Simulation summary

HSE06, on the structure from r2SCAN predicts that triclinic copper(II) metavanadate (P-1) has an electronic permittivity of 4.49.

PBE0 gives SrO (Pm-3m) an electronic permittivity of 3.88, a lowest optical vibration at Γ of 121 cm⁻¹ and a highest vibration at Γ, with the longitudinal shift of 467 cm⁻¹. When SrO (Fm-3m) is measured, the electronic permittivity is 3.46.

HSEsol predicts that tetragonal CdBe4Te5 (I-4m2) has an electronic permittivity of 7.01, a lowest optical vibration at Γ of 42 cm⁻¹ and a highest vibration at Γ, with the longitudinal shift of 530 cm⁻¹.

r²SCAN gives delta-GaSe (P63mc) an electronic permittivity of 6.76. In experiments on GaSe (phase not stated), the electronic permittivity is 7 (single crystal, optical dielectric constant).

HSEsol predicts that monoclinic MgCd2Te3 (Cc) has an electronic permittivity of 6.31, a lowest optical vibration at Γ of 32 cm⁻¹ and a highest vibration at Γ, with the longitudinal shift of 266 cm⁻¹.

HSE06, on the structure from r2SCAN+U gives murdochite-type Ni6MnO8 (Fm-3m) an electronic permittivity of 5.00.

HSE gives Al2Si2O7 (C2/c) an electronic permittivity of 2.65, a lowest optical vibration at Γ of 131 cm⁻¹ and a highest vibration at Γ, with the longitudinal shift of 1190 cm⁻¹.

r²SCAN predicts that tetragonal yttrium digermanate (P4_12_12) has an electronic permittivity of 3.50, a lowest optical vibration at Γ of 66 cm⁻¹ and a highest vibration at Γ, with the longitudinal shift of 883 cm⁻¹.

HSEsol predicts that tetragonal CsMgP (P4/nmm) has an electronic permittivity of 5.89, a lowest optical vibration at Γ of 61 cm⁻¹ and a highest vibration at Γ, with the longitudinal shift of 359 cm⁻¹.

HSEsol gives Cs2Te (Pnma) an electronic permittivity of 3.85, a lowest optical vibration at Γ of 19 cm⁻¹ and a highest vibration at Γ, with the longitudinal shift of 109 cm⁻¹.

HSE gives rhombohedral Cu3ScS3 (R-3) an electronic permittivity of 8.22, a lowest optical vibration at Γ of 76 cm⁻¹ and a highest vibration at Γ, with the longitudinal shift of 348 cm⁻¹.

r²SCAN gives rhombohedral aluminium monoxycarbide (R-3m) an electronic permittivity of 5.38, a lowest optical vibration at Γ of 154 cm⁻¹, a highest vibration at Γ, with the longitudinal shift of 931 cm⁻¹ and a mean frequency of the polar vibrations of 388 cm⁻¹.